1. C3 Nb4 Ta2 (#164), uniaxially strained by +0.75% along [1$\bar{1}$00]: PBE mean transverse strain -0.199 %
2. Ga2 In1 N3 (#156): r2SCAN volume 12.7 Å³ per atom
3. Mg2SiO4 (P-3m1): rigid-ion Morse (force field) energy relative to the I4/mmm structure -12.45 meV/atom
4. Nb2P5 (Pnma), +0.5% biaxial strain in the (001) plane: PBE density of states within about 0.4 eV of the Fermi level 0.361 states/eV per atom, energy relative to the unstrained cell 0.713 meV/atom, mean in-plane stress, positive in tension 1.512 GPa
5. Al1 Ga3 P3 Sb1 (#25): GFN1-xTB (tight binding) bulk modulus 68 GPa
6. As3 Ga4 P1 (#121): GFN1-xTB (tight binding) volume 23.6 Å³ per atom
7. CoRh2O4 (Fd-3m), +2% biaxial strain in the (001) plane: PBEsol+U electron effective mass 0.47 electron masses
8. Hf1 O8 Si2 Zr1 (#82), uniaxially strained by -2% along [001]: PBE electron effective mass 9.00 electron masses
9. Br1 Cl1 Cs2 (#123), +2.4% biaxial strain parallel to (001): PBE calculated band gap 4.76 eV
10. Co2Pt2PdNi (C2/m): PW91 magnetic moment 0.92 μB per atom
11. Al1 C1 Nb1 Ti1 (#187), +1.6% biaxial strain parallel to (0001): PBEsol density of states within about 0.2 eV of the Fermi level 0.368 states/eV per atom, energy relative to the unstrained cell 7.520 meV/atom, mean in-plane stress, positive in tension 5.362 GPa
12. 2H-SiGe: r2SCAN formation energy 0.04 eV per atom
13. Mn1 Se1 (#166), at a pressure of 2 GPa: PBE magnetic moment 0.00 μB per atom
14. P2 Ru2 Y1 (#139), uniaxially strained by -1% along [001]: PBEsol density of states within about 0.2 eV of the Fermi level 0.364 states/eV per atom, energy relative to the unstrained cell 1.153 meV/atom, uniaxial stress, positive in tension -2.441 GPa
15. cubic perovskite SrSnO$_{3}$: SevenNet-0 (machine-learned potential) volume 13.9 Å³ per atom; vs experimental value: SrSnO3 (Pnma): volume 13.07 Å³/atom (diffraction)
16. B2 N1 P1 (#187): rev-vdW-DF2 lattice constant a 2.921 Å, lattice constant c 6.594 Å, density 2.269 g/cm³, mean distance to the nearest neighbour 1.687 Å